{"compound": "Ni6Rh3VTa2", "space_group": "C2/m, No. 12", "method": "r2SCAN", "average distance from V to its 12 nearest neighbors [Å]": 2.592, "average distance from Ta to its 12 nearest neighbors [Å]": 2.616}
{"compound": "NiPtFe2", "space_group": "I-4m2, No. 119", "method": "vdW-DF2", "theoretical band gap [eV]": 0.00}
{"compound": "ordered PbSnSe1.25S0.25Te0.5", "space_group": "Fmm2, No. 42", "method": "Hartree-Fock", "remark": "doubtful: it includes the strain energy of another functional's geometry", "energy relative to the composition-weighted average of Pb2Sn2S3Te and Pb2Sn2Se3Te in their Pmm2 forms [meV per atom]": 3.018}
{"compound": "ZnRh3La2Si4", "space_group": "P-4m2, No. 115", "system": "neutral Vac_Si (site 2 of 3), 40-atom host supercell", "method": "r²SCAN+SOC", "mean density of states in a window of roughly ±0.4 eV centred on E_F [states/eV per atom]": 0.600}
{"compound": "AlRu2Nb", "space_group": "Fm-3m, No. 225", "system": "Ga_Ru, on 1 of 16 sublattice sites", "method": "OFR2", "mean density of states in a window of roughly ±0.4 eV centred on E_F [states/eV per atom]": 0.382}
{"compound": "SiAsS", "space_group": "P-1, No. 2", "system": "freestanding sheet, layer count 4", "method": "HLE17", "remark": "doubtful: the cell may not be fully relaxed", "EA [eV]": 4.73}
{"compound": "Nb5WMo4", "space_group": "P4/mmm", "system": "(101) surface, 6.3 Å film", "method": "rev-vdW-DF2", "E_vac − E_F [eV]": 4.05}
{"compound": "Cu3Au-type SnPd3", "system": "Hf_Pd, on 1 of 24 sublattice sites", "method": "HSE06", "remark": "doubtful: it includes the strain energy of another functional's geometry", "ΔE_sub [eV]": -0.32}
{"compound": "La2C2O", "space_group": "C2/c, No. 15", "system": "(0 1 0) surface, thickness t = 8.6 Å", "method": "LDA", "E_vac − E_F [eV]": 2.52}
{"compound": "Ga4B3P7", "space_group": "Cm, No. 8", "system": "neutral Vac_P (site 6 of 7), 42-atom host supercell", "method": "r2SCAN", "theoretical energy gap between occupied and unoccupied states [eV]": 0.198, "theoretical largest E_g near the Fermi energy [eV]": 0.205}
{"compound": "GaRhRuZr", "space_group": "F-43m, No. 216", "system": "Hf_Zr, on 1 of 8 sublattice sites", "method": "MACE-MPA-0 (machine-learned potential)", "ΔE_sub [eV]": -0.31}
{"compound": "ZnMgSrGe2", "space_group": "F222, No. 22", "method": "OFR2", "mean density of states in a window of roughly ±0.4 eV centred on E_F [states/eV per atom]": 0.306}
{"compound": "Al6P5Sb", "space_group": "C2", "method": "WC", "theoretical band gap [eV]": 1.05}
{"compound": "Mg3Cd3STe5", "space_group": "P3m1", "system": "In substituting for Cd (next to 3 S and 1 Te), 1 in 12", "method": "r2SCAN", "remark": "doubtful: the moment doesn't fit the electron count, so bands are partly filled on this k-mesh", "theoretical largest E_g near the Fermi energy [eV]": 0.275, "theoretical energy gap between occupied and unoccupied states [eV]": 0.000}
{"compound": "CoPdO2 delafossite", "method": "r²SCAN+SOC", "mean density of states in a window of roughly ±0.4 eV centred on E_F [states/eV per atom]": 0.180}
{"compound": "NiHfP", "space_group": "Pnma, No. 62", "method": "r2SCAN", "lattice parameter a [Å]": 6.280, "lattice parameter b [Å]": 3.684, "lattice parameter c [Å]": 7.102, "experiment": "a = 6.24, b = 3.716, c = 7.135 Å (on the paper's own axes)"}
{"compound": "B4PAs2Sb", "space_group": "Cm, No. 8", "system": "(0 1 0) surface, thickness t = 8.5 Å", "method": "PBEsol+D3(BJ)", "EA [eV]": 4.87}
{"compound": "HfPtAl", "space_group": "P-62m", "system": "(10-10) surface, 18.4 Å film", "method": "PBEsol", "mean density of states in a window of roughly ±0.2 eV centred on E_F [states/eV per atom]": 0.488}
{"compound": "Föppl-structure lithium peroxide", "system": "Cu_Li (site 2 of 2), on 1 of 16 sublattice sites", "method": "PBEsol", "lattice parameter a [Å]": 3.177, "lattice parameter c [Å]": 8.303, "average nearest-neighbor distance at the 6-coordinate dopant site [Å]": 2.018, "relative variation of the volume per atom [%]": 7.587}
{"compound": "NbTiSi", "space_group": "P-62m, No. 189", "system": "(10-10) surface, thickness t = 17.6 Å", "method": "mBEEF", "mean density of states in a window of roughly ±0.2 eV centred on E_F [states/eV per atom]": 0.614}
{"compound": "Pt7Rh5", "space_group": "C2/m, No. 12", "system": "Pd_Pt (next to 6 Pt and 6 Rh), on 1 of 21 sublattice sites", "method": "r2SCAN", "ΔE_sub [eV]": 0.13}
{"compound": "MgZrPd2", "space_group": "Fm-3m", "method": "r²SCAN+D3(BJ)-ATM", "ΔH_f [eV/atom]": -0.71}
{"compound": "ZnCuLa4", "space_group": "P4/mmm, No. 123", "system": "neutral Cu_Zn, 24-atom host supercell", "method": "r2SCAN", "mean radial shift ⟨Δr⟩ of the defect's first neighbours (negative if inward) [Å]": -0.057, "largest displacement magnitude among host-lattice atoms [Å]": 0.081}
{"compound": "Ru3Sc3Ge2Si", "space_group": "P-62m, No. 189", "system": "(10-10) surface, thickness t = 12.0 Å", "method": "PBEsol+DMFT", "maximum dynamically screened moment of a d shell in the paramagnetic state [μ_B]": 0.101, "largest instantaneous d-shell magnetic moment [μ_B]": 1.462, "mass enhancement factor": 1.085}
{"compound": "Li2NaAsO4", "space_group": "Pmn21, No. 31", "system": "N_O (site 2 of 3), on 1 of 16 sublattice sites", "method": "MACE-MPA-0 (machine-learned potential)", "ΔE_sub [eV]": 4.82}
{"compound": "Fe6HfGe4Si2", "space_group": "P6/mmm, No. 191", "system": "Co_Fe, on 1 of 18 sublattice sites", "method": "r2SCAN", "remark": "doubtful: this method may have relaxed the cell to another structure than the given one", "ΔE_sub [eV]": -0.09}
{"compound": "Bi2Sr3S4Te2", "space_group": "R-3m, No. 166", "system": "neutral Vac_S (next to 6 Sr), 33-atom supercell, referenced to the pure elements", "method": "r²SCAN-L", "remark": "doubtful: it includes the strain energy of another functional's geometry", "formation energy E_f [eV]": 5.12}
{"compound": "ordered InAl2.5Ga0.5BP5", "space_group": "Cm, No. 8", "method": "r2SCAN", "remark": "doubtful: it includes the strain energy of another functional's geometry", "energy relative to the composition-weighted average of InGa3BP5 and InAl3BP5 in their R3m forms [meV per atom]": 0.233}
{"compound": "TaMo3Se8", "space_group": "Pmm2", "system": "S substituting for Se (site 3 of 4), 1 in 16", "method": "rVV10", "ΔE_sub [eV]": -0.50}
{"compound": "Zn2Au3Pd7", "space_group": "Fmmm, No. 69", "system": "Hg_Zn, on 1 of 6 sublattice sites", "method": "PBEsol", "mean density of states in a window of roughly ±0.4 eV centred on E_F [states/eV per atom]": 0.737}
{"compound": "AlIn5Sb6", "space_group": "P-4m2, No. 115", "method": "HSE06", "lattice parameter a [Å]": 4.609, "lattice parameter c [Å]": 19.25}
{"compound": "YScInN3", "space_group": "C2", "system": "Ti substituting for In (site 1 of 2), 1 in 6", "method": "HSE06", "remark": "doubtful: it includes the strain energy of another functional's geometry", "ΔE_sub [eV]": -3.05}